Calculated properties

- CoCs3Br5 (space group #140), +2% (001) biaxial strain: rSCAN calculated band gap 2.13 eV
- Nb2Pb4O9 (space group #164), under 2 GPa: GGA-PBE CBM effective mass 0.52 mₑ
- Sc2Y3BN6 (space group #156): GGA-PBE mass density 5.170 g/cm^3, average distance from each atom to its closest neighbor 2.268 Å, unit cell dimension a 3.286 Å, c-axis lattice parameter 15.51 Å, avg. NN distance at the B site (6 neighbors) 2.107 Å
- ordered PbS0.5Se0.5 (space group #166), +4.5% (0001) biaxial strain: PET-MAD-S 1.6 (machine-learned potential) (remark: without LO-TO splitting) highest phonon wavenumber at q = 0 (without LO–TO splitting) 175 cm-1
- Al2SeS (space group P-3m1): DFT-LDA C33 37.44 GPa, C44 8.50 GPa, Poisson's ratio (Hill) 0.255
- Zn4CdMgS6 (space group #160), -0.5% (11-20) biaxial strain: DFT-LDA harmonic mean of the directional hole effective masses 0.551 mₑ, strain energy 0.463 meV atom⁻¹, average in-plane normal stress (+ tensile, − compressive) -0.624 GPa
- Al3NPAs (space group P3m1): GGA-PBEsol lowest optical-branch frequency at the BZ center (negative for an imaginary mode) 69.07 cm-1
- Pb8S6SeTe (space group R-3m), -1.5% uniaxial strain along [0001]: GGA-PBE CBM effective mass 0.15 mₑ
- NbBiO4 (space group #65): PBE+rVV10L CBM effective mass 0.51 mₑ
- Cu2AlGaS4 (space group I-4), -3% biaxial strain in the (001) plane: GGA-PBE mean atomic volume 18.5 Å³/atom
- Mn2YO4 (space group #15), -1% (001) biaxial strain: GGA-PBE (remark: not the ground state; doubtful) CBM effective mass 1.21 mₑ
- LuWAs3 (space group R-3c): GGA-PBE (remark: doubtful: it includes the strain energy of another functional's geometry) enthalpy of formation -0.15 eV/atom
- ZnSe: PET-OMat-S (machine-learned potential) mean atomic volume 23.6 Å³/atom [experiment: volume = 22.76 Å³/atom (diffraction)]
- ordered In0.25Ga0.75Te (space group #156): PBEsol+D3(BJ) calculated band gap 0.00 eV
- CdMnB4H16 (space group #35), at the lattice parameters of MgCdB4H16: HSE calculated band gap 4.48 eV
- ZrTaCN (space group #160): PET-MAD-S 1.6 (machine-learned potential) mean atomic volume 11.8 Å³/atom